First-principles data

α-germanium monosulfide (under biaxial strain of +1.2% in the (100) plane) was studied in rev-vdW-DF2, where its hole mass (harmonic mean over directions) equals 0.487 m_e, its energy relative to the unstrained cell equals 1.618 meV/atom and its mean in-plane stress, positive in tension equals 1.147 GPa. Experiment gives unstrained GeS (orthorhombic layered, Pnma) a hole mass of 1.59 m_e (along b, 77 K, ARPES).
Within r2SCAN meta-GGA, Ag$_{2}$NiSn (space group Pm, No. 6) (remark: doubtful: it includes the strain energy of another functional's geometry) is found to have an energy of formation of 0.09 eV/atom.
Within DFT (PBEsol), InSn (space group Cmme, No. 67) (under biaxial strain of -4.5% in the (100) plane) (remark: doubtful: the k-mesh, or the interpolation on it, may be too coarse) is found to have a density of states within about 0.2 eV of the Fermi level of 0.555 states/eV per atom and a mean Fermi velocity of 9.267 10⁵ m/s.
ordered W$_{0.5}$Mo$_{0.5}$O$_{2}$ (space group P$\bar{6}$m2, No. 187) (at 4 GPa) was studied in GW (G₀W₀@PBE), where its computed smallest direct gap equals 2.059 eV.
Within LDA (VWN), face-centered cubic iridium is found to have a density of states within about 0.2 eV of the Fermi level of 0.902 states/eV per atom and a mean Fermi velocity of 7.995 10⁵ m/s.
FeCoO$_{2}$ (space group P3m1, No. 156) (uniaxial [0001] strain of -0.75%) was studied in DFT (PBEsol) (remark: doubtful), where its uniaxial stress, positive in tension equals -0.596 GPa.
Ag$_{11}$CuSn$_{4}$ (space group Fmm2, No. 42) (under biaxial strain of +3% in the (010) plane, other dimensions fixed) was studied in PET-OMAD-S (machine-learned potential), where its energy relative to the unstrained cell equals 18.08 meV/atom and its mean in-plane stress, positive in tension equals 4.880 GPa.
ZrNb$_{7}$ (space group P2/m, No. 10) (under biaxial strain of -0.75% in the (100) plane) was studied in SevenNet-0 (machine-learned potential), where its energy relative to the unstrained cell equals 0.935 meV/atom and its mean in-plane stress, positive in tension equals -1.127 GPa.